Simulation summary

compound  space group  system  lab value  theory  remark  result
ZrPt₃S₃Se₅  Pm  -  -  PET-OMAD-S+D3(BJ) (machine-learned potential)  doubtful: it relaxed to a cell whose proportions differ from the given one's by over 8%  bulk modulus 63 GPa
B₅N₂P₂As  I4̄m2  -3% [001] uniaxial strain  -  HSE06  -  volume 9 Å³ per atom
Ti₆SiSn₂  P6̄2m  -  -  r2SCAN+SOC  -  volume 18 Å³ per atom
PtCu₂Al₄  Cmmm  -  -  r2SCAN  -  elastic Debye temperature 449.3 K
Mg3ZnSe4  P-43m  -  -  PBEsol  -  static dielectric constant 8
herzenbergite (stannous sulfide)  -  (001) in-plane biaxial strain of -1.5%  -  PBEsol  -  lowest optical phonon at the zone centre (negative if imaginary) 41.34 cm⁻¹
ordered Zr₀.₂₅Ti₀.₇₅AgIn  P4̄3m  -  -  PBEsol  doubtful: the gap is so narrow that the bands may be crossed or inverted  calculated band gap 0.1 eV
cubic antiperovskite Ca₃GeO  Pm3̄m  -  volume 21.14 Å³/atom (diffraction)  SCAN0  -  volume 21 Å³ per atom